DFT results

formula; space group; system; functional; remark; result; experiment
tetragonal YbMnSb2; P4/nmm, tetragonal; Mn-site Mo (Mo_Mn), 1-in-8 replacement; r2SCAN; -; "lattice constant a 4.300 angstrom; length of lattice vector c 10.62 angstrom; mean distance between the dopant and its 12 nearest neighbours 3.101 angstrom; relative change in volume per atom -0.770 %"; -
orthorhombic Ca2YAu3; Cmmm, orthorhombic; -; r2SCAN; -; "lattice constant a 5.069 angstrom; b lattice parameter 15.39 angstrom; length of lattice vector c 3.581 angstrom; crystallographic density D_x 9.031 g/cc; nearest-neighbor distance averaged over all atoms 3.057 angstrom; smallest interatomic separation 3.008 angstrom"; -
orthorhombic GaNbO4; Pnc2, orthorhombic; (010)-oriented surface, film thickness 9.3 Å; SevenNet-l3i5 (machine-learned potential); -; surface energy per unit area 1.1 J m⁻²; -
AgSnBi; R-3m; -; HSE06; -; electronic DOS in a window of about ±0.2 eV centered on the Fermi energy 0.228 states/eV per atom; -
tetragonal ThNCl; P4/nmm, tetragonal; -; HSE12+SOC; -; computed minimum direct band gap 4.379 eV; -
tetragonal TaNi4Al5; P4/mmm, tetragonal; (110)-oriented surface, film thickness 8.0 Å; PBEsol; -; work function Φ 4.6 eV; -
TiTa2WN4; P3m1; -; PET-OMAD-S (machine-learned potential); -; "second-order elastic constant C44 175.6 GPa; Voigt-Reuss-Hill Poisson ratio ν_VRH 0.240"; -
monoclinic Hf2Zr2Nb3N7; C2/m, monoclinic; -; TM; doubtful: it includes the strain energy of another functional's geometry; formation energy per atom -1.6 eV atom⁻¹; -
Ru2Co3Ni2; R3m; (11-20) surface, 6.4 Å film; BEEF-vdW; doubtful: it includes the strain energy of another functional's geometry; surface energy per unit area 2.3 J m⁻²; -
rhombohedral Pd3NiSe6; R3, rhombohedral; neutral vacancy on the Pd sublattice (V_Pd) (site 3 of 3), relative to the pure elements, supercell of 30 atoms; MACE-MPA-0 (machine-learned potential); -; defect formation energy 1.2 eV; -
monoclinic MgLaNi2As2; C2/m, monoclinic; Mg-site Cd (Cd_Mg), 1-in-4 replacement; PBEsol; -; electronic DOS in a window of about ±0.4 eV centered on the Fermi energy 0.493 states/eV per atom; -
monoclinic Au7Al5; C2/m, monoclinic; Al-site Si (Si_Al) (12-fold site), 1-in-15 replacement; MS-B86bl; doubtful: it includes the strain energy of another functional's geometry; substitution energy E_sub 1.2 eV; -
Mg4Ge2SnSiN8; C2; -; MACE-MPA-0 (machine-learned potential); -; "transverse elastic wave velocity in the polycrystal 4.042 km s⁻¹; elastic-constant Debye temperature T_D 579.7 K"; -
monoclinic NaMnSi2O6; C2/c, monoclinic; (110)-oriented surface, film thickness 12.6 Å; r2SCAN; -; electron affinity 5.1 eV; -
wurtz-stannite Ag2CdGeS4; -; Ag-site Mo (Mo_Ag), 1-in-8 replacement; MACE-MPA-0 (machine-learned potential); -; substitution energy E_sub 1.9 eV; -
Al2Se2Te; I41md; I substituting for Te, 1 in 8; r2SCAN; -; "computed largest E_g near the Fermi energy 1.765 eV; computed occupied-unoccupied gap 0.726 eV"; -
Ca2Al2O5; Ima2; Ga substituting for Al (6-fold site), 1 in 8; HSE06; -; "computed largest E_g near the Fermi energy 5.219 eV; computed occupied-unoccupied gap 5.219 eV"; -
monoclinic Cd2HgZn2S5; Cm, monoclinic; (010)-oriented surface, film thickness 7.9 Å; Stillinger-Weber (force field); -; surface energy per unit area 0.9 J m⁻²; -
monoclinic K2TeSe3; P2_1/c, monoclinic; (001)-oriented surface, film thickness 6.3 Å; PBEsol; -; electron affinity 3.3 eV; -
InGaS3; P61; neutral S vacancy (site 2 of 3), 30-atom cell; HSE06; -; "computed largest E_g near the Fermi energy 2.681 eV; computed occupied-unoccupied gap 2.681 eV"; undoped InGaS3 (P61): band gap = 2.73 eV (imaging spectroscopic ellipsometry)
Nb5Si3; Fmmm; As substituting for Si (9-fold site), 1 in 12; HSE06; -; substitution energy E_sub 0.5 eV; -
MgIr8; -; slab cut parallel to the (110) plane, approx. thickness: 12 Å, orientation: {100} (parent cubic basis); PBEsol; -; electronic DOS in a window of about ±0.2 eV centered on the Fermi energy 1.115 states/eV per atom; -
monoclinic Hf2NiAs; P2_1/m, monoclinic; -; MACE-MPA-0 (machine-learned potential); -; volume 17 Å³/atom; -
CdZnSe2; Pmn21; (100) surface, 6.2 Å film; PBEsol; -; IP 5.9 eV; -
trigonal Mg2Sc3Pd4; P-3m1, trigonal; (10-10)-oriented surface, film thickness 7.9 Å; WC; doubtful: it includes the strain energy of another functional's geometry; surface energy per unit area 1.4 J m⁻²; -
monoclinic Sr3Ga2Sn3; P2_1/m, monoclinic; Sn-site Ge (Ge_Sn) (9-fold site), 1-in-12 replacement; PBEsol; -; computed occupied-unoccupied gap 0.000 eV; -
cubic VMo3; Fm-3m, cubic; (110)-oriented surface, film thickness 6.5 Å; HSE06; -; work function Φ 4.8 eV; -
W2Co3Ni3; R32; -; EAM (force field); -; volume 13 Å³/atom; -
orthorhombic Rh2Ir5Pt; C222, orthorhombic; -; HSE06; -; computed E_gap 0.0 eV; -
cubic AuBiTe; P2_13, cubic; (001)-oriented surface, film thickness 10.3 Å; PBEsol; -; work function Φ 4.3 eV; -
rhombohedral Pd3Bi3Sb; R-3, rhombohedral; Bi-site Au (Au_Bi), 1-in-12 replacement; r2SCAN; doubtful: it includes the strain energy of another functional's geometry; substitution energy E_sub 0.4 eV; -
La2ScPt4Al3; C222; -; HSE06; -; electronic DOS in a window of about ±0.4 eV centered on the Fermi energy 0.558 states/eV per atom; -